Calculated properties

| crystal | symmetry | system | theory | computed bandgap [eV] | expt. |
|---|---|---|---|---|---|
| ordered Mg0.5Zn0.5O | P3m1 | - | PBE+D3(BJ) | 1.7 | Mg0.5Zn0.5O (alloy): band gap = 4.5 eV (film, metastable solid solution) |
| delta3-MoN | - | - | optB88-vdW | 0.0 | band gap = 0 eV (hexagonal, ordered, a metal, no gap) |
| CrMo2CN2 | Imm2 | - | DFT (PBEsol) | 0.0 | - |
| Ca2O6RuTi | Fm-3m | - | DFT (PBE) | 0.0 | - |
| ReS2Se2Sn | P3m1 | - | DFT (PBE) | 0.0 | - |
| Hf3ZrSe5Te3 | Pm | -4.5% biaxial strain in the (001) plane, other dimensions held | hybrid DFT (HSE06) | 0.0 | - |
| NbO4Y | P2_1 | - | DFT (PBEsol) | 2.6 | NbO4Y (monoclinic fergusonite, C2/c): band gap = 4.55 eV (powder, UV-vis diffuse reflectance) |
| AlS | P6_3mc | - | hybrid DFT (HSE06) | 2.2 | - |